Calculated properties

| formula | symmetry | system | theory | calculated electronic band gap [eV] | experimental value |
|---|---|---|---|---|---|
| K₃NaZn₂Se₄ | Cm, monoclinic | - | RS-DDH | 3.6 | - |
| vanadium diantimonide | I4/mcm, tetragonal | under biaxial strain of -3% in the (110) plane | HSE06 hybrid DFT | 0.0 | - |
| HfTiSe₄ | Pmn2₁, orthorhombic | fixed HfTiS₄ cell | HSE06 hybrid DFT | 0.0 | - |
| rock-salt niobium carbide | Fm3̄m, cubic | - | sX-LDA | 0.0 | band gap = 0 eV (a metal, no gap) |
| MgLaCuP₂ | P3m1, trigonal | - | HSEsol | 1.0 | - |
| Co2AlGa2 | P-3m1 | - | rSCAN | 0.0 | - |
| BeCdSeTe | Pmm2, orthorhombic | under uniaxial strain of +1.5% in the [001] direction | HSE06 hybrid DFT | 1.8 | - |
| CuInPbTe₃Se | P1, triclinic | fixed CuInSnTe₃Se cell | DFT-LDA | 0.0 | - |
| La₂Rh | Fm3̄m, cubic | - | r2SCAN meta-GGA | 0.0 | - |
| In4As2PSb | I-4 | - | MS1 | 0.0 | - |
| cubic Laves phase TaCo₂ | - | - | r2SCAN+rVV10 | 0.0 | - |
| Sn₃GeO₈ | P4̄m2, tetragonal | under 2.5 GPa | rMGGAC | 2.5 | - |
| B2 cobalt aluminide | Pm3̄m, cubic | strained +2.4% in shear between [110] and [001] | GW (G₀W₀@PBEsol) | 0.0 | unstrained CoAl (Pm-3m): band gap = 0 eV (metallic, no gap) |
| Li₄In₃Ga | P4/mmm, tetragonal | - | HSE03 | 0.0 | - |
| CsNaLiTaS4 | I-4 | at 1 GPa | AM05 | 2.5 | - |
| CdGeBi₂ | I4̄2d, tetragonal | fixed CdPbBi₂ cell | HSE06 hybrid DFT | 0.0 | - |
| La₄O₄TeS | Cmmm, orthorhombic | - | HSE06 hybrid DFT | 3.3 | - |
| NaAg₂InCl₆ | R3, rhombohedral | under biaxial strain of -1.5% in the (0001) plane | HSE06 hybrid DFT | 3.3 | - |
| Ca₂Fe₄B₄ON | Cmmm, orthorhombic | - | HSE06 hybrid DFT | 0.0 | - |
| Hf2GaN | R3m | - | HSE06 hybrid DFT | 0.0 | - |
| calcium stannate | Cmcm, orthorhombic | under uniaxial strain of +1% in the [100] direction | HSE06 hybrid DFT | 4.2 | unstrained CaSnO3 (orthorhombic perovskite, Pnma): band gap = 4.4 eV |
| Ca₄AsSbO | I4mm, tetragonal | under biaxial strain of +0.8% in the (100) plane | HSE06 hybrid DFT | 1.8 | - |
| Mg₂PtAl | P6₃/mmc, hexagonal | - | HSE06 hybrid DFT | 0.0 | - |
| VIrGe | F4̄3m, cubic | - | LAK | 0.7 | - |